{"compound": "cubic lanthanum aluminate", "space_group": "Pm-3m, no. 221", "system": "(001) biaxial strain, ε∥ = +2.25%, ε⊥ = 0", "method": "HSE06", "calculated lowest direct bandgap [eV]": 4.821, "experiment": "unstrained LaAlO3 (perovskite, R-3c): band gap = 5.6 eV"}
{"compound": "Ga", "space_group": "Cmce", "system": "-2.4% uniaxial strain along [010], other dimensions held", "method": "PBEsol", "remark": "doubtful", "strain energy [meV/atom]": 4.611}
{"compound": "Mg2GeO2Se2", "space_group": "Cm, no. 8", "method": "PBEsol", "a-axis length [angstrom]": 10.84, "lattice parameter b [angstrom]": 9.210, "lattice parameter c [angstrom]": 5.604, "ρ [g/cc]": 3.696, "mean nearest-neighbour distance [angstrom]": 2.001, "conventional unit cell angle β [degrees]": 91.80}
{"compound": "rocksalt strontium selenide", "space_group": "Fm-3m, no. 225", "method": "SCAN", "mean atomic volume [Å^3/atom]": 30.8, "experiment": "volume = 30.23 Å³/atom (diffraction)"}
{"compound": "Ta2Nb3N5", "space_group": "P-6m2", "method": "PBE", "remark": "doubtful", "average DOS within approximately ±0.2 eV of the Fermi level [states/eV per atom]": 0.068}
{"compound": "NdLaBr4", "system": "2D form", "method": "PBEsol", "average DOS within approximately ±0.2 eV of the Fermi level [states/eV per atom]": 1.005, "spin polarization near the Fermi level [%]": 74.63, "max. atomic spin moment ms [μB]": 3.425}
{"compound": "Pt4Tl2Bi3Br3", "system": "2D form, constrained to the Pt4Tl2Bi3I3 lattice", "method": "PBE", "remark": "doubtful", "E_vac − E_VBM [eV]": 4.93}
{"compound": "hedenbergite (CaFeSi2O6)", "method": "r²SCAN+rVV10", "magnetic moment per atom [μB/atom]": 0.40}
{"compound": "AgNiSn2", "space_group": "P-3m1", "method": "PBE+rVV10L", "average DOS within approximately ±0.2 eV of the Fermi level [states/eV per atom]": 0.442, "mean carrier speed at the Fermi energy [10⁵ m/s]": 7.581}
{"compound": "NaCl-type tin monosulfide", "method": "BLYP", "mean atomic volume [Å^3/atom]": 27.4, "experiment": "volume = 24.39 Å³/atom (diffraction)"}
{"compound": "half-Heusler IrMnSb", "system": "under uniaxial strain of -1.2% in the [001] direction", "method": "PBEsol", "mean atomic volume [Å^3/atom]": 18.2}
{"compound": "Pb7Sn", "space_group": "P3m1, no. 156", "method": "r2SCAN", "calculated band gap [eV]": 0.00}
{"compound": "rhombohedral cadmium metastannate", "system": "under uniaxial strain of -1.5% in the [0001] direction", "method": "LDA", "strain energy [meV/atom]": 1.241, "σ (uniaxial, tension positive) [GPa]": -1.939}
{"compound": "zincblende aluminum nitride", "system": "under uniaxial strain of -1% in the [001] direction", "method": "PBE", "low-frequency dielectric constant": 8.6, "experiment": "AlN (F-43m): static permittivity = 8.07 (film, from the ellipsometric dielectric function)"}
{"compound": "BaCaTiO4", "space_group": "I4mm", "system": "+1.6% biaxial strain in the (100) plane", "method": "rigid-ion Morse (force field)", "strain energy [meV/atom]": 3.743, "⟨σ∥⟩ (tension positive) [GPa]": 2.564}
{"compound": "Pb3PSb", "space_group": "P2, no. 3", "system": "P2 configuration", "method": "PBE", "remark": "doubtful: it includes the strain energy of another functional's geometry", "energy per atom referenced to the Pmm2 atomic arrangement [meV/atom]": 11.27}